Crystal	Symmetry	Case	Functional	Remark	Highest phonon wavenumber at q = 0 (without LO–TO splitting) [cm-1]	experiment
Mg₄Se₃Te	Cm	-	DFT-r2SCAN	without LO-TO splitting	309	-
wurtzite-stannite Cu₂CdSiS₄	-	under 7.5 GPa	DFT-PBEsol	without LO-TO splitting	559	-
InGa₃PAs₃	R3m	-	DFT-r2SCAN	without LO-TO splitting	335	-
W2Cu	P-3m1	-	DFT-HSE06	without LO-TO splitting	200	-
CdSn₂I₆	C2/m	-	rVV10	without LO-TO splitting	131	-
TaNb₂CN₂	Cm	-	DFT-PBEsol	without LO-TO splitting	659	-
YRhC₂	Amm2	-	DFT-r2SCAN	without LO-TO splitting	1430	-
BClBrI	P2₁/m	under 1 GPa	r2SCAN+D3(BJ)	without LO-TO splitting	881	-
MgYAu₂Cd₂	P3̄m1	-	DFT-r2SCAN	without LO-TO splitting	227	-
CoSi2	I4/mcm	at 4.5 GPa	optB88-vdW	without LO-TO splitting	426	-
Au₂HgGeTe₄	I4̄2m	uniaxially strained by +0.5% along [100]	DFT-PBEsol	without LO-TO splitting	202	-
In₄Al₄P₃As₅	Cm	-	MACE-MPA-0 (machine-learned potential)	without LO-TO splitting	383	-
GaS	R-3m	+0.75% shear strain between [11-20] and [0001]	BEEF-vdW	without LO-TO splitting	348	GaS (3R rhombohedral R-3m): highest zone-centre phonon 362 cm⁻¹ (film, Raman)
CaBa₄Se₃S₂	Cm	-	DFT-r2SCAN	without LO-TO splitting	217	-
LiCu₃	Pm3̄m	[110]–[001] shear strain: +1.2%	vdW-DF2	without LO-TO splitting	350	-
AtCl3	Cmc21	+3.6% shear strain between [100] and [001]	rVV10	doubtful: it relaxed to a cell whose proportions differ from the given one's by over 8%; without LO-TO splitting	292	-
MgHgSn₂As₃P	P1	(001) biaxial strain, ε∥ = +2.25%, ε⊥ = 0	DFT-PBEsol	without LO-TO splitting	314	-
Sc₂HfO	Cmmm	-	DFT-PBEsol	without LO-TO splitting	489	-
SrCrF6	R-3m	-	MACE-MPA-0 (machine-learned potential)	without LO-TO splitting	565	-
Sc2SbSe	P4/mmm	-	DFT-PBEsol	without LO-TO splitting	268	-
AgSO₄ (silver(II) sulfate)	P1̄	(010) biaxial strain, ε = -1.5%	PET-OMAD-S (machine-learned potential)	without LO-TO splitting	1067	unstrained AgSO4 (beta, monoclinic CuSO4-related, P21/c): highest zone-centre phonon 1184 cm⁻¹ (powder, Raman spectroscopy)
Y₂IrSi	Amm2	-	DFT-r2SCAN	without LO-TO splitting	327	-
SrNiMn₂	R3m	-	PET-OMat-S (machine-learned potential)	not the ground state; without LO-TO splitting	245	-
Cs₂SnCl₂I₂	I4/mmm	(100) biaxial strain, ε = -0.8%	DFT-r2SCAN	without LO-TO splitting	113	-
ZrAuZn₄	P6/mmm	(112̄0) biaxial strain, ε = -0.8%	DFT-PBEsol	without LO-TO splitting	233	-
Na₃TeF	Pm3̄m	(001) biaxial strain, ε = -1.6%	DFT-PBEsol	without LO-TO splitting	279	-
Sc₅SbBi₄	Immm	-	DFT-PBEsol	without LO-TO splitting	209	-
AgTlGeF₆	P312	-	BLYP	without LO-TO splitting	512	-
BaHgAsH	P4/nmm	(001) biaxial strain, ε = -0.5%	HSE03	doubtful: it relaxed to a cell whose proportions differ from the given one's by over 8%; without LO-TO splitting	765	-
YPt2Pd	P4/mmm	-	DFT-r2SCAN	without LO-TO splitting	192	-
ZnS (zinc(II) sulfide)	P3m1	(101̄0) biaxial strain, ε = -1%	Stillinger-Weber (force field)	without LO-TO splitting	478	unstrained ZnS (F-43m): highest zone-centre phonon 278 cm⁻¹ (at 16 K, by Raman scattering)
ZrNi₂Si₂	I4/mmm	(110) biaxial strain, ε∥ = -2.25%, ε⊥ = 0	HSE12s	without LO-TO splitting	531	-